Simulation summary

PBEsol predicts that germanium replacing antimony in gallium(III) antimonide (GaSb) (1/16 substitution) (remark: doubtful) has a ΔE<sub>sub</sub> of 0.28 eV.
r2SCAN gives a neutral monovacancy in bcc elemental lithium (supercell size: 32 atoms, reference: pure elements) a ΔE<sub>f</sub> of 0.49 eV. As measured, Li (Im-3m) has a vacancy formation energy of 0.48 eV (high end of differing experimental values).
HSE06@PBE gives the AsBGaSb (11-20) surface (R3m, No. 160) (7.7 Å thick film) a calculated band gap of 1.16 eV.
HSE06 gives a (10-10) film of CrTe (about 10 Å thick, with S for the outermost Te) (remark: doubtful: this k-mesh is coarse for a metal) an electron work function of 4.69 eV.
PET-OMat-S (machine-learned potential) gives CdSnSb<sub>2</sub> (cadmium tin antimonide) (P3m1, No. 156) a lowest ω<sub>opt</sub>(Γ) (< 0 if imaginary) of 24.65 cm^-1.
PBEsol gives a neutral Sr vacancy in SrF2 (I4/mmm) (under -2.25% of biaxial strain in the (001) plane, 24-atom cell) an average nearest-neighbor outward relaxation at the defect site of 0.129 angstrom and a largest displacement of a host atom of 0.130 angstrom.
r2SCAN predicts that the (11-20) surface of RuCuAl4 (R-3m) (6.1 Å film) has a N(E) within ~0.2 eV of E<sub>F</sub> of 0.594 states/eV per atom.
optB88-vdW gives yttrium replacing barium in Ba<sub>2</sub>ZrTiO<sub>6</sub> (barium zirconium titanium oxide) (P4mm, No. 99) (1/6 substitution) a calculated width of the largest electronic gap close to E<sub>F</sub> of 2.869 eV and a calculated E<sub>LUMO</sub> − E<sub>HOMO</sub> of 0.000 eV. Measurements on undoped Ba2ZrTiO6 (alloy, Pm-3m) find a band gap of 3.3 eV (diffuse reflectance).